Calculated properties

| Formula | Space group | Case | experiment | Functional | Remark | Result |
|---|---|---|---|---|---|---|
| tetragonal Ca4AsSbO | I4mm, tetragonal | +0.8% biaxial strain in the (100) plane | - | hybrid DFT (HSE06) | - | length of lattice vector c 16.29 angstrom; mass density 3.583 g/cm^3; average distance from each atom to its closest neighbor 2.631 angstrom; d_min(Sb–first shell) 3.224 angstrom; d_max from Sb to its first coordination shell 3.338 angstrom; strain perpendicular to the (100) plane -0.379 % |
| orthorhombic BaO2 | Cmcm, orthorhombic | -3.6% uniaxial strain along [010] | unstrained BaO2 (tetragonal, I4/mmm): density 5.43 g/cm³ | DFT-PBEsol | - | length of lattice vector c 5.161 angstrom; mass density 4.788 g/cm^3; average distance from each atom to its closest neighbor 1.850 angstrom; d_min(O–first shell) 1.474 angstrom; d_max from O to its first coordination shell 1.474 angstrom |
| IrPt4 | I4/m | -2% uniaxial strain along [110] | - | DFT (r2SCAN) | - | length of lattice vector c 3.951 angstrom; mass density 21.57 g/cm^3; average distance from each atom to its closest neighbor 2.719 angstrom; d_min(Pt–first shell) 2.717 angstrom; d_max from Pt to its first coordination shell 2.809 angstrom; mean transverse strain ε_trans 0.752 % |
| kotulskite (PdTe) | - | -1.2% biaxial strain in the (10-10) plane | unstrained PdTe (NiAs type, P63/mmc): a = 4.13, c = 5.66 Å; unstrained PdTe (kotulskite, nickeline type, P63/mmc): density 9.18 g/cm³ | DFT (r2SCAN) | - | length of lattice vector c 5.667 angstrom; mass density 9.010 g/cm^3; average distance from each atom to its closest neighbor 2.792 angstrom; d_min(Te–first shell) 2.792 angstrom; d_max from Te to its first coordination shell 2.831 angstrom; strain perpendicular to the (10-10) plane 1.629 % |
| RbCrS2 | R3m | +1% biaxial strain in the (10-10) plane | - | hybrid DFT (HSE06) | - | length of lattice vector c 22.54 angstrom; mass density 3.815 g/cm^3; average distance from each atom to its closest neighbor 2.655 angstrom; d_min(S–first shell) 2.455 angstrom; d_max from S to its first coordination shell 2.472 angstrom; strain perpendicular to the (10-10) plane -0.544 % |
| N | Cmcm | -1.5% uniaxial strain along [010] | unstrained N2 (α (cubic), Pa-3): density 1.0265 g/cm³ (low temperature) | HSE06+D3 | - | length of lattice vector c 5.917 angstrom; mass density 1.103 g/cm^3; average distance from each atom to its closest neighbor 1.102 angstrom; d_min(N–first shell) 1.102 angstrom; d_max from N to its first coordination shell 1.102 angstrom; mean transverse strain ε_trans 0.252 % |
| hexagonal LaCu2Ga3 | P6/mmm, hexagonal | +1.6% biaxial strain in the (10-10) plane | - | DFT (r2SCAN) | - | length of lattice vector c 4.168 angstrom; mass density 7.464 g/cm^3; average distance from each atom to its closest neighbor 2.679 angstrom; d_min(Cu–first shell) 2.575 angstrom; d_max from Cu to its first coordination shell 2.620 angstrom; strain perpendicular to the (10-10) plane -1.179 % |
| triclinic KB3S5 | P1, triclinic | - | - | hybrid DFT (HSE06) | doubtful: two programs disagree under PBEsol | length of lattice vector c 6.398 angstrom |
| trigonal Mo4S5Se3 | P3m1, trigonal | - | - | rVV10 | doubtful | length of lattice vector c 25.38 angstrom |
| hexagonal ZrS2 | P63mc, hexagonal | +1% uniaxial strain along [11-20] | unstrained ZrS2 (hexagonal, P-3m1): density 3.82 g/cm³ (theoretical density) | HSE06+D3 | - | length of lattice vector c 12.07 angstrom; mass density 3.649 g/cm^3; average distance from each atom to its closest neighbor 2.553 angstrom; d_min(Zr–first shell) 2.553 angstrom; d_max from Zr to its first coordination shell 2.562 angstrom; mean transverse strain ε_trans -0.178 % |
| rhombohedral LaInTe2 | R3m, rhombohedral | +1% uniaxial strain along [11-20] | - | DFT (r2SCAN) | - | length of lattice vector c 24.64 angstrom; mass density 5.509 g/cm^3; average distance from each atom to its closest neighbor 3.278 angstrom; d_min(Te–first shell) 3.216 angstrom; d_max from Te to its first coordination shell 3.617 angstrom; mean transverse strain ε_trans -0.310 % |
| Ta5Fe | P4/mmm | -1.2% biaxial strain in the (100) plane | - | DFT (r2SCAN) | - | length of lattice vector c 9.739 angstrom; mass density 15.93 g/cm^3; average distance from each atom to its closest neighbor 2.764 angstrom; d_min(Ta–first shell) 2.706 angstrom; d_max from Ta to its first coordination shell 3.392 angstrom; strain perpendicular to the (100) plane 1.378 % |
| tetragonal Hg4ZnS5 | I-4m2, tetragonal | +1% uniaxial strain along [100] | - | DFT (r2SCAN) | - | length of lattice vector c 29.23 angstrom; mass density 6.919 g/cm^3; average distance from each atom to its closest neighbor 2.504 angstrom; d_min(Hg–first shell) 2.559 angstrom; d_max from Hg to its first coordination shell 2.564 angstrom; mean transverse strain ε_trans -0.356 % |
| tetragonal CaCuGa6 | P4/mmm, tetragonal | - | - | DFT-PBEsol | doubtful | length of lattice vector c 7.777 angstrom |
| AuSbS | Pmn21 | - | - | DFT-PBEsol | doubtful | length of lattice vector c 7.508 angstrom |
| L11 PtCu | R-3m | +3% biaxial strain in the (11-20) plane | unstrained PtCu (hongshiite, R-3m): density 15.63 g/cm³; unstrained PtCu (L1_1 (rhombohedral, ordered), R-3m): a = 2.7, c = 12.9 Å | DFT (r2SCAN) | - | length of lattice vector c 13.17 angstrom; mass density 15.18 g/cm^3; average distance from each atom to its closest neighbor 2.661 angstrom; d_min(Cu–first shell) 2.661 angstrom; d_max from Cu to its first coordination shell 2.764 angstrom; strain perpendicular to the (11-20) plane -2.026 % |
| trigonal Ga2AlPSb2 | P3m1, trigonal | -1% biaxial strain in the (10-10) plane | - | DFT (r2SCAN) | - | length of lattice vector c 10.20 angstrom; mass density 4.734 g/cm^3; average distance from each atom to its closest neighbor 2.497 angstrom; d_min(Ga–first shell) 2.346 angstrom; d_max from Ga to its first coordination shell 2.636 angstrom; strain perpendicular to the (10-10) plane 0.640 % |
| orthorhombic Sb2S3 | Fdd2, orthorhombic | - | - | hybrid DFT (HSE06) | doubtful: two programs disagree under PBEsol | length of lattice vector c 7.638 angstrom |
| CsKZrF6 | P312 | -3% biaxial strain in the (10-10) plane | - | DFT (r2SCAN) | - | length of lattice vector c 5.614 angstrom; mass density 3.105 g/cm^3; average distance from each atom to its closest neighbor 2.189 angstrom; d_min(F–first shell) 2.016 angstrom; d_max from F to its first coordination shell 2.020 angstrom; strain perpendicular to the (10-10) plane 2.871 % |
| tetragonal CsNaOsO4 | I-4, tetragonal | -1.5% biaxial strain in the (100) plane | - | DFT (r2SCAN) | - | length of lattice vector c 7.923 angstrom; mass density 4.243 g/cm^3; average distance from each atom to its closest neighbor 2.047 angstrom; d_min(Na–first shell) 2.304 angstrom; d_max from Na to its first coordination shell 2.326 angstrom; strain perpendicular to the (100) plane 1.137 % |
| FeO2 | P42nm | +0.8% uniaxial strain along [100] | - | DFT-PBEsol | - | length of lattice vector c 2.816 angstrom; mass density 5.619 g/cm^3; average distance from each atom to its closest neighbor 1.829 angstrom; d_min(O–first shell) 1.829 angstrom; d_max from O to its first coordination shell 1.861 angstrom; mean transverse strain ε_trans -0.351 % |
| rhombohedral MgCdZnS3 | R3m, rhombohedral | -2% uniaxial strain along [11-20] | - | DFT (r2SCAN) | - | length of lattice vector c 29.59 angstrom; mass density 3.696 g/cm^3; average distance from each atom to its closest neighbor 2.404 angstrom; d_min(Cd–first shell) 2.503 angstrom; d_max from Cd to its first coordination shell 2.534 angstrom; mean transverse strain ε_trans 0.639 % |
| tetragonal WPt2Cu | P4/mmm, tetragonal | -1.5% biaxial strain in the (100) plane | - | DFT (r2SCAN) | - | length of lattice vector c 7.328 angstrom; mass density 18.74 g/cm^3; average distance from each atom to its closest neighbor 2.666 angstrom; d_min(Cu–first shell) 2.645 angstrom; d_max from Cu to its first coordination shell 2.815 angstrom; strain perpendicular to the (100) plane 1.278 % |
| tetragonal Li2NaNbSe4 | I-42m, tetragonal | - | - | DFT-PBEsol | doubtful | length of lattice vector c 8.283 angstrom |
| trigonal Ge3Ga3Sb3SeS2 | P31m, trigonal | -2% uniaxial strain along [11-20] | - | r2SCAN+D3(BJ) | - | length of lattice vector c 8.036 angstrom; mass density 4.957 g/cm^3; average distance from each atom to its closest neighbor 2.451 angstrom; d_min(Sb–first shell) 2.578 angstrom; d_max from Sb to its first coordination shell 2.593 angstrom; mean transverse strain ε_trans 0.659 % |
| trigonal Re4S3Se5 | P3m1, trigonal | - | - | r2SCAN+D3(BJ) | doubtful: two programs disagree under rVV10 | length of lattice vector c 24.62 angstrom |
| beta-HfNBr | R-3m | - | a = 3.61, c = 29.294 Å (single crystal, single-crystal X-ray diffraction) | r2SCAN+D3(BJ) | doubtful | length of lattice vector c 29.34 angstrom |
| RbMg4Bi3 | P4/mmm | - | - | DFT (r2SCAN) | doubtful: two programs disagree under PBEsol | length of lattice vector c 11.43 angstrom |
| LiIrSe2 | R-3m | +1.5% biaxial strain in the (11-20) plane | - | DFT (r2SCAN) | - | length of lattice vector c 18.47 angstrom; mass density 7.787 g/cm^3; average distance from each atom to its closest neighbor 2.594 angstrom; d_min(Li–first shell) 2.820 angstrom; d_max from Li to its first coordination shell 2.867 angstrom; strain perpendicular to the (11-20) plane -0.852 % |
| NaIrF6 | R-3 | -1.5% uniaxial strain along [1-100] | unstrained NaIrF6 (R-3): a = 5.37, c = 14.7 Å (powder XRD) | DFT (r2SCAN) | doubtful: two programs disagree under PBEsol | length of lattice vector c 14.95 angstrom; mean transverse strain ε_trans 0.664 % |
| rhombohedral MgCN2 | R-3m, rhombohedral | -1% biaxial strain in the (11-20) plane | unstrained MgCN2 (R-3m): a = 3.273, c = 14.128 Å (powder X-ray diffraction) | DFT (r2SCAN) | - | length of lattice vector c 13.99 angstrom; mass density 2.504 g/cm^3; average distance from each atom to its closest neighbor 1.459 angstrom; d_min(Mg–first shell) 2.167 angstrom; d_max from Mg to its first coordination shell 2.185 angstrom; strain perpendicular to the (11-20) plane 0.699 % |
| HfO2 | P42/nmc | -2.4% biaxial strain in the (100) plane | unstrained HfO2 (phase not stated): density 10 g/cm³ | DFT (r2SCAN) | - | length of lattice vector c 5.078 angstrom; mass density 10.81 g/cm^3; average distance from each atom to its closest neighbor 2.058 angstrom; d_min(O–first shell) 2.045 angstrom; d_max from O to its first coordination shell 2.086 angstrom; strain perpendicular to the (100) plane 1.974 % |